CaZr20Nb6N27 (C2/m)
functional: DFT (r2SCAN)
density: 7.31 g/cm³
energy above competing phases: 48 meV/atom
cohesive energy: 7.01 eV/atom
states at Fermi level: 0.29 per eV per atom

Nb4N5 (I4/m)
functional: a learned potential, on slabs that it relaxed and DFT didn't
mean surface energy of the equilibrium shape, from slabs that a learned potential relaxed and DFT didn't: 1.80 J/m²
share of the equilibrium shape on its main form of face, from slabs that a learned potential relaxed and DFT didn't: 57 %
flatness of the equilibrium shape, from slabs that a learned potential relaxed and DFT didn't: 1.04
elongation of the equilibrium shape, from slabs that a learned potential relaxed and DFT didn't: 1
sphericity of the equilibrium shape, from slabs that a learned potential relaxed and DFT didn't: 0.84

AuCs3I2 (P4/mmm)
functional: r2SCAN+rVV10, without spin-orbit coupling, averaged at 300 K, over all directions
mean hole mass: 0.91 mₑ

disodium peroxide (R-3m)
functional: DFT (r2SCAN)
remark: the magnetic order is undecided
net moment: 0.50 μB/atom

PbMgI4 (P2/m), (100) surface
functional: r2SCAN+rVV10
surface energy: 0.10 J/m2

WNb11Ga3MnO36 (P1)
functional: DFT (r2SCAN)
energy of formation: -2.63 eV/atom

Hf29TiO32N18 (Cm)
functional: DFT (r2SCAN)
volume: 13.8 Å³/atom

W3V2O14 (Cm)
functional: r2SCAN+D4
volume: 13.7 Å³/atom

Ge4Se3S (Pmn21)
functional: hybrid DFT (HSE06)
net moment: 0.00 μB/atom

elpasolite AlKCs2F6
functional: DFT (r2SCAN)
net moment: 0.00 μB/atom

MgLi2C3 (P-4n2)
functional: hybrid DFT (HSE06)
calculated least direct gap: 2.98 eV

Zr3TeSe (I4mm)
functional: r2SCAN+rVV10
shear modulus: 48 GPa
Young's modulus: 116 GPa

Be2CuBS4 (Pmn21), Ni_Cu center
functional: the study of a defect (r2SCAN, against HSE06's band edges)
defect's formation energy in mid-gap, under the growth that favours it: 0.73 eV

HfMgSr3N4 (Pnna), V_N⁰ center
functional: r2SCAN+rVV10
change of the net moment by a vacancy: 1 μB

OsNi30Si9 (I4/m)
functional: DFT (r2SCAN)
remark: the magnetic order is undecided
largest atomic moment: 0.87 μB
magnetisation: 0.09 T
size of the spin polarisation at Fermi level: 10 %

Rh2Ba3O9 (R-3c)
functional: DFT (r2SCAN)
energy of formation: -1.80 eV/atom

CdCa9O10 (C2/m)
functional: DFT (r2SCAN)
shear modulus: 78 GPa
Young's modulus: 192 GPa

AlSiC2 (P-3m1)
functional: hybrid DFT (HSE06)
calculated band gap: 1.46 eV

Al7Zr2Ba2Te (P-3m1)
functional: DFT (r2SCAN)
bulk modulus: 47 GPa

(0001)-oriented Ti2BN surface (R-3m)
functional: DFT (r2SCAN)
work function: 4.84 eV

HoGa3 (Pm-3m), (211) surface
functional: DFT (r2SCAN)
remark: on (211), next to Ga and Ho
barrier to splitting gaseous H2 in r2SCAN: 0.53 eV
barrier to splitting adsorbed H2 in r2SCAN: 0.79 eV
transition-state energy for splitting H2 in r2SCAN: 0.53 eV
energy of H2's fragments side by side in r2SCAN: -0.02 eV

Zn2Pt2NiSr5 (Cmcm)
functional: DFT (r2SCAN)
volume: 28.1 Å³/atom

WMoSe2S2 (Cmc21)
functional: HSE06+D3
calculated band gap: 1.69 eV
lab value: WMoSe2S2 (alloy, P63/mmc): optical gap = 1.74 eV (nanostructure, UV-Vis absorbance)

ZnLi2O2 (P63/mmc)
functional: G0W0 from r2SCAN
calculated band gap by G0W0: 4.00 eV